YAgSe2 (R-3m) by PBE0 -> calculated direct band gap 3.679 eV
MgPbZn2Se4 (I-42m), at the lattice parameters of MgCdZn2Se4 by M05-2X -> calculated direct band gap 4.586 eV
ordered Al0.8In0.2P0.4Sb0.6 (Imm2), under uniaxial strain of +1.5% in the [001] direction by WC -> calculated direct band gap 0.736 eV
C6H14Se5 (C2), at 3 GPa by HSE12s -> calculated direct band gap 4.093 eV
SnH4 (I-43m) by r2SCAN+D3(BJ) -> calculated direct band gap 6.139 eV
TiSn2Se6 (R-3), at the lattice parameters of TiSn2S6 by HSE06+D3(BJ) (remark: doubtful) -> calculated direct band gap 0.799 eV
Cd3Hg3Se2Te4 (Cm) by DFT-HSE06 -> calculated direct band gap 0.620 eV
Cd2GeS4 (I-42m) by DFT-PBEsol -> calculated direct band gap 2.047 eV
orthorhombic-I ZrO2, +4.5% [010]/[001] shear strain by GW (G₀W₀@r2SCAN) -> calculated direct band gap 5.402 eV; vs experiment: unstrained ZrO2 (monoclinic, P21/c): smallest direct gap = 5.3 eV (electron energy loss spectroscopy)
CaAg2SnS4 (I222) by DFT-HSE06 -> calculated direct band gap 2.388 eV
AlGaS3 (Pmm2), on the lattice of AlGaSe3 by HSE03 -> calculated direct band gap 2.407 eV
C11H17NS3 (P1) by HSE06+D3 -> calculated direct band gap 4.314 eV
ordered Cd0.75Zn0.25Te (P-43m) by evGW@r2SCAN -> calculated direct band gap 2.010 eV
C26H16O2 (P21/c), at 0.5 GPa by HSE06+D3 -> calculated direct band gap 2.569 eV
CS14 (R-3m), at 6 GPa by DFT (LDA) -> calculated direct band gap 1.870 eV
C12H4F4Cl2O2 (P-1) by HSE06+D3(BJ) -> calculated direct band gap 2.516 eV